Computed values

| crystal | symmetry | functional | remark | result | experimental value |
|---|---|---|---|---|---|
| quaternary Heusler MnCoRhSn | F-43m | r2SCAN | - | largest atomic moment 3.72 μB; magnetisation 1.04 T; size of the spin polarisation at Fermi level 43 %; lead of parallel spins over the best other order 104 meV per magnetic atom | saturation moment per atom 1.208 μB (5 K, SQUID magnetometry) |
| tetragonal Rh₂VGe | No. 139 | r2SCAN | - | largest atomic moment 1.25 μB; magnetisation 0.30 T; size of the spin polarisation at Fermi level 57 %; lead of parallel spins over the best other order 4.1 meV per magnetic atom | - |
| tetragonal Cs₂CrTe₂ | No. 132 | r2SCAN | the magnetic order is undecided | largest atomic moment 3.74 μB; magnetisation 0.21 T; size of the spin polarisation at Fermi level 100 %; lead of parallel spins over the best other order 2 meV per magnetic atom | - |
| monoclinic MnScF₆ | No. 12 | r²SCAN+U | the magnetic order is undecided | largest atomic moment 3.31 μB; magnetisation 0.31 T; lead of parallel spins over the best other order 0.0 meV per magnetic atom | - |
| TcClF3 | P-4c2 | r2SCAN | - | largest atomic moment 1.48 μB; magnetisation 0.00 T; lead of parallel spins over the best other order -54 meV per magnetic atom | - |
| monoclinic LiFeTiI₆ | No. 5 | r²SCAN+U+rVV10 | - | largest atomic moment 3.63 μB; magnetisation 0.00 T; lead of parallel spins over the best other order -3 meV per magnetic atom | - |
| monoclinic Cs₃Co₂O₅ | No. 12 | r²SCAN+U | - | largest atomic moment 2.76 μB; magnetisation 0.00 T; lead of parallel spins over the best other order -126 meV per magnetic atom | - |
| orthorhombic La₅PtSi₄ | No. 63 | r2SCAN | - | largest atomic moment 0.16 μB; magnetisation 0.02 T; size of the spin polarisation at Fermi level 6 % | - |
| Cs2NaGdF6 | Fm-3m | PBE | - | largest atomic moment 6.78 μB; magnetisation 0.41 T; lead of parallel spins over the best other order 0.0 meV per magnetic atom | - |
| hexagonal Ti₃Co₂In₃ | No. 189 | r2SCAN | - | largest atomic moment 1.27 μB; magnetisation 0.00 T; size of the spin polarisation at Fermi level 0.0 % | - |
| tetragonal CrNi₆Si | No. 123 | r2SCAN | - | largest atomic moment 2.62 μB; magnetisation 0.00 T; size of the spin polarisation at Fermi level 0.0 %; lead of parallel spins over the best other order -17 meV per magnetic atom | - |
| tetragonal Cu₂CoMnS₄ | No. 121 | r2SCAN | the magnetic order is undecided | largest atomic moment 3.70 μB; magnetisation 0.24 T; size of the spin polarisation at Fermi level 72 %; lead of parallel spins over the best other order -69.9 meV per magnetic atom | - |
| rhombohedral SrEu(CO₃)₂ | No. 160 | r²SCAN+rVV10 | the magnetic order is undecided | largest atomic moment 6.77 μB; magnetisation 0.66 T; lead of parallel spins over the best other order 1 meV per magnetic atom | - |
| MnOs3 | Pmma | r2SCAN | - | largest atomic moment 2.99 μB; magnetisation 0.00 T; size of the spin polarisation at Fermi level 0.0 %; lead of parallel spins over the best other order -248 meV per magnetic atom | - |
| tetragonal CeMn₂Si₂ | No. 139 | r2SCAN | the magnetic order is undecided | largest atomic moment 3.44 μB; magnetisation 0.14 T; size of the spin polarisation at Fermi level 21 %; lead of parallel spins over the best other order -98 meV per magnetic atom | - |
| MnFePd2 | I4/mmm | r2SCAN | - | largest atomic moment 4.09 μB; magnetisation 0.00 T; size of the spin polarisation at Fermi level 0.0 %; lead of parallel spins over the best other order -72 meV per magnetic atom | - |